Simulation summary

| Compound | Symmetry | Case | expt. | Functional | Remark | Result |
|---|---|---|---|---|---|---|
| Sb2TeSe2 | R-3m | - | Sb2TeSe2 (R3m): volume = 28.79 Å³/atom (diffraction) | r²SCAN+rVV10 | - | mean atomic volume 29.0 Å^3/atom |
| titanium tantalum aluminum carbide (Ti2Ta2AlC3) | R-3m | (0001) surface plane | - | r2SCAN | - | surface energy σ 2.59 J/m² |
| gamma-CuI | - | - | bulk modulus = 35.5 GPa | r2SCAN | - | incompressibility 44 GPa |
| Ba4La2Cu4Ta2O17 | P4/mmm | - | - | r2SCAN | - | maximum on-site magnetic moment 0.53 μ_B; μ_0M_s 0.00 T; abs(P(E_F)) 0.00 %; energetic preference for ferromagnetism over the lowest-lying alternative ordering -40 meV per magnetic atom |
| lithium molybdenum oxide (Li5Mo3O12) | P-1 | - | - | r²SCAN+U | the magnetic order is undecided | total magnetic moment per atom 0.05 μB per atom |
| Ag2HgGeS4 | I-42m | (103) surface | - | r2SCAN | - | surface energy σ 0.37 J/m² |
| strontium calcium fluoride (SrCa2F6) | I4/mmm | - | - | HSE06 | - | theoretical bandgap energy 9.16 eV |
| thorium titanium oxide (ThTiO4) | I4_1/a | gap: HSE06, wavelength: 589, thickness: 500 | - | r²SCAN with independent particles and HSE06's gap, at long wavelengths | - | n(0) (IPA) 2.10; zero-frequency birefringence at the independent-particle level 0.067 |